Calculated properties

DFT-HSE06 run on C2H2N3Cl (Cmc21, orthorhombic) finished: calculated band gap = 5.33 eV
r2SCAN+rVV10 run on As7Sb (R3m, rhombohedral) finished: calculated band gap = 0.00 eV
DFT-HSE06 run on YCuTe2 (P3m1) finished: calculated band gap = 1.19 eV; vs expt.: YCuTe2 (low-temperature trigonal, P-3m1): band gap = 0.6 eV (ceramic)
r2SCAN+rVV10 run on HgPd2Te (Fm-3m, cubic) finished: calculated band gap = 0.00 eV
DFT-r2SCAN run on Be18Co2Cr2Mo (Fd-3m, cubic) finished: calculated band gap = 0.00 eV
HSEsol run on ordered Mg0.75Zn0.25Te (P-43m, cubic) finished: calculated band gap = 2.74 eV
r2SCAN+U run on LiO9Te2V (P-1, triclinic) finished: calculated band gap = 2.50 eV
DFT-HSE06 run on magnesium hydroxide (Fdd2, orthorhombic) finished: calculated band gap = 6.93 eV
r2SCAN0 run on vaterite-type YBO3 (C2/c) finished: calculated band gap = 8.35 eV
DFT-HSE06 run on Br4TlY (P2/c, monoclinic) finished: calculated band gap = 4.46 eV
DFT-HSE06 run on pyrite-type silicon diphosphide (Pa-3, cubic) finished: calculated band gap = 0.00 eV; vs expt.: SiP2 (Pnma): optical gap = 2.06 eV (5.5 K, A-exciton photoluminescence)
DD-RSH-CAM with spin-orbit coupling run on Cl2NaTl (R-3m, rhombohedral) finished: calculated band gap = 4.90 eV
GW (G0W0 from r2SCAN) run on lithium hydrogen sulfate (P1, triclinic) finished: calculated band gap = 9.78 eV
r2SCAN+rVV10 run on chlorogermane (Cmc21, orthorhombic) finished: calculated band gap = 5.07 eV
DFT-r2SCAN run on As3Mn3NaZn (R-3m, rhombohedral) finished: calculated band gap = 0.00 eV
DFT-r2SCAN run on Li7NiN2 (P3m1) finished: calculated band gap = 0.00 eV
r2SCAN+rVV10 run on Cs2F6HgPb (R-3, rhombohedral) finished: calculated band gap = 2.54 eV
r2SCAN+U run on KMn2O3 (Cmc21) finished: calculated band gap = 0.00 eV
r2SCANh run on thallium(I) arsenate (I-42m, tetragonal) finished: calculated band gap = 1.34 eV
DFT-HSE06 run on BeLiP (P4/nmm, tetragonal) finished: calculated band gap = 1.77 eV
DFT-HSE06 run on CuLu2S4Tl (Cmcm, orthorhombic) finished: calculated band gap = 1.70 eV
DFT-PBE run on Cu7Gd2 (Cmcm, orthorhombic) finished: calculated band gap = 0.00 eV
DD-r2SCANH with spin-orbit coupling run on Li2O6TeZr (R3, rhombohedral) finished: calculated band gap = 6.06 eV; vs expt.: band gap = 4.08 eV
DFT-r2SCAN run on RbSnCl3 (Pnma), no spin finished: calculated band gap = 4.01 eV
DFT-HSE06 run on O6Tl3V (Cm, monoclinic) finished: calculated band gap = 1.38 eV
DFT-HSE06 run on barium thiosilicate (P21/m, monoclinic) finished: calculated band gap = 4.14 eV
GW (G0W0 from r2SCAN) run on La2S2Se (Pnma, orthorhombic), start: r²SCAN finished: calculated band gap = 1.71 eV
r2SCANh run on AuLi5O4 (C2/m, monoclinic) finished: calculated band gap = 3.45 eV
DFT-HSE06 run on COS (R3m) finished: calculated band gap = 5.90 eV
DFT-PBE run on SnS2O7 (Cc) finished: calculated band gap = 4.37 eV
r2SCAN+U run on Li2Co2GeO5 (P-1) finished: calculated band gap = 2.73 eV
DFT-HSE06 run on lutetium oxide (R-3c, rhombohedral), without spin polarization finished: calculated band gap = 5.87 eV; vs expt.: Lu2O3 (Ia-3): band gap = 5.5 eV (optical edge)